First-principles data

| compound | space group | system | functional | remark | result | experiment |
|---|---|---|---|---|---|---|
| CoPdCu2N | P4/mmm | -4.5% biaxial strain in the (001) plane | DFT-r2SCAN | doubtful | lattice constant c 3.858 Å; density 9.446 g/cm³; longest distance from N to its first shell of neighbours 1.929 Å | - |
| Nb2VAu9 | P-3m1 | - | DFT-r2SCAN | doubtful: two programs disagree under PBEsol | lattice constant c 7.179 Å | - |
| Cs2H6GeO6 | R-3 | - | DFT-PBEsol | doubtful | lattice constant c 12.49 Å | - |
| WNi3Cd2 | P4/mmm | - | DFT-r2SCAN | doubtful | lattice constant c 10.99 Å | - |
| chalcopyrite copper gallium telluride | - | +2% uniaxial strain along [100] | DFT-HSE06 | - | lattice constant c 11.95 Å; density 5.796 g/cm³; mean distance to the nearest neighbour 2.614 Å; shortest distance from Te to its first shell of neighbours 2.603 Å; longest distance from Te to its first shell of neighbours 2.648 Å; mean transverse strain -0.663 % | unstrained CuGaTe2 (chalcopyrite, I-42d): a = 6.013, c = 11.93 Å (298 K), density 5.99 g/cm³ |
| K3NaSe4O10 | Pm | - | DFT-r2SCAN | doubtful: two programs disagree under PBEsol | lattice constant c 7.592 Å | - |
| Cs2AgF5 | P4/mmm | - | DFT-r2SCAN | doubtful | lattice constant c 4.700 Å | - |
| V2MoO8 | Cmm2 | -2% biaxial strain in the (001) plane | DFT-r2SCAN | doubtful: two programs disagree under PBEsol | lattice constant c 4.359 Å; shortest distance from V to its first shell of neighbours 1.575 Å; strain normal to the (001) plane 5.165 % | V2MoO8 (Cmm2): a = 3.62, b = 19.4, c = 4.13 Å (diffraction, on the paper's own axes) |
| cinnabar (mercury sulfide) | - | -4.5% biaxial strain in the (10-10) plane | r2SCAN+D3(BJ) | - | lattice constant c 9.128 Å; density 8.389 g/cm³; mean distance to the nearest neighbour 2.388 Å; shortest distance from Hg to its first shell of neighbours 2.382 Å; longest distance from Hg to its first shell of neighbours 2.397 Å; strain normal to the (10-10) plane 4.595 % | unstrained HgS (alpha, P3121): density 8.1 g/cm³ (298 K); unstrained HgS (α (cinnabar), P3121): c = 9.495 Å (X-ray diffraction) |
| NiPdZn2As2 | P-4m2 | -1.5% uniaxial strain along [100] | DFT-r2SCAN | - | lattice constant c 6.065 Å; density 7.695 g/cm³; mean distance to the nearest neighbour 2.446 Å; shortest distance from Ni to its first shell of neighbours 2.404 Å; longest distance from Ni to its first shell of neighbours 2.444 Å | - |
| MgZn5Te6 | P3m1 | +1.6% biaxial strain in the (10-10) plane | DFT-r2SCAN | - | lattice constant c 21.82 Å; density 5.152 g/cm³; mean distance to the nearest neighbour 2.673 Å; shortest distance from Zn to its first shell of neighbours 2.663 Å; longest distance from Zn to its first shell of neighbours 2.686 Å; strain normal to the (10-10) plane -1.184 % | - |
| ScTl2InCl6 | R3 | +1.5% uniaxial strain along [1-100] | DFT-PBEsol | - | lattice constant c 18.36 Å; density 4.260 g/cm³; mean distance to the nearest neighbour 2.666 Å; shortest distance from Tl to its first shell of neighbours 3.135 Å; longest distance from Tl to its first shell of neighbours 3.274 Å; mean transverse strain -0.821 % | - |
| NaLuPo2 | R-3m | +0.8% uniaxial strain along [11-20] | DFT-r2SCAN | - | lattice constant c 23.04 Å; density 7.702 g/cm³; mean distance to the nearest neighbour 3.167 Å; shortest distance from Lu to its first shell of neighbours 3.123 Å; longest distance from Lu to its first shell of neighbours 3.132 Å; mean transverse strain -0.199 % | - |
| CuAl2-type Ta2Ni | - | +2% biaxial strain in the (100) plane | DFT-r2SCAN | - | lattice constant c 4.939 Å; density 14.75 g/cm³; mean distance to the nearest neighbour 2.570 Å; shortest distance from Ta to its first shell of neighbours 2.621 Å; longest distance from Ta to its first shell of neighbours 3.349 Å; strain normal to the (100) plane -1.862 % | unstrained Ta2Ni (I4/mcm): a = 6.197, c = 4.86 Å (diffraction) |
| MgMnC2O6 | R-3 | -0.5% biaxial strain in the (10-10) plane | DFT-HSE06 | - | lattice constant c 15.33 Å; density 3.383 g/cm³; mean distance to the nearest neighbour 1.452 Å; shortest distance from Mn to its first shell of neighbours 2.201 Å; longest distance from Mn to its first shell of neighbours 2.211 Å; strain normal to the (10-10) plane 0.342 % | - |
| magnesium oxide | P3m1 | - | DFT-r2SCAN | doubtful: two programs disagree under PBEsol | lattice constant c 13.03 Å | - |
| Cs3Au3P2 | R-3m | +0.75% uniaxial strain along [11-20] | DFT-HSE06 | - | lattice constant c 20.32 Å; density 6.514 g/cm³; mean distance to the nearest neighbour 2.864 Å; shortest distance from Au to its first shell of neighbours 2.386 Å; longest distance from Au to its first shell of neighbours 2.387 Å; mean transverse strain -0.224 % | - |
| TlSnGaF6 | P3 | - | rVV10 | doubtful | lattice constant c 5.064 Å | - |
| LiBeAs | P4/nmm | +1.5% biaxial strain in the (100) plane | DFT-PBEsol | - | lattice constant c 6.244 Å; density 3.454 g/cm³; mean distance to the nearest neighbour 2.440 Å; shortest distance from As to its first shell of neighbours 2.317 Å; longest distance from As to its first shell of neighbours 2.343 Å; strain normal to the (100) plane -0.248 % | unstrained LiBeAs (ZrSiS type, P4/nmm): a = 3.749, c = 6.219 Å (single crystal, X-ray diffraction), density 3.41 g/cm³ (single crystal) |
| CuPS3 | P42/mnm | at 8 GPa | DFT-r2SCAN | doubtful: two programs disagree under PBEsol | lattice constant c 14.89 Å | CuPS3 (P42/mnm) at ambient pressure: a = 5.256, c = 15.066 Å (X-ray diffraction) |
| Li2AuAs | Cmcm | - | DFT-r2SCAN | doubtful: two programs disagree under PBEsol | lattice constant c 5.599 Å | - |
| Na2GeN2 | I4/mmm | +0.75% biaxial strain in the (100) plane | DFT-HSE06 | - | lattice constant c 12.59 Å; density 2.912 g/cm³; mean distance to the nearest neighbour 1.987 Å; shortest distance from Ge to its first shell of neighbours 1.685 Å; longest distance from Ge to its first shell of neighbours 1.685 Å; strain normal to the (100) plane -0.305 % | - |
| rutile SnO2 | P42/mnm | -1.2% biaxial strain in the (100) plane | DFT-HSE06 | - | lattice constant c 3.150 Å; density 7.004 g/cm³; mean distance to the nearest neighbour 2.048 Å; shortest distance from Sn to its first shell of neighbours 2.048 Å; longest distance from Sn to its first shell of neighbours 2.059 Å; strain normal to the (100) plane 1.531 % | unstrained SnO2 (cassiterite, P42/mnm): density 6.99 g/cm³ (gem-quality mineral); unstrained SnO2 (rutile, P42/mnm): a = 4.738, c = 3.188 Å (299 K, X-ray diffraction) |
| Ca3MgCu2 | P4/mmm | -0.5% biaxial strain in the (100) plane | DFT-r2SCAN | - | lattice constant c 11.83 Å; density 3.018 g/cm³; mean distance to the nearest neighbour 3.122 Å; shortest distance from Ca to its first shell of neighbours 3.040 Å; longest distance from Ca to its first shell of neighbours 3.079 Å | - |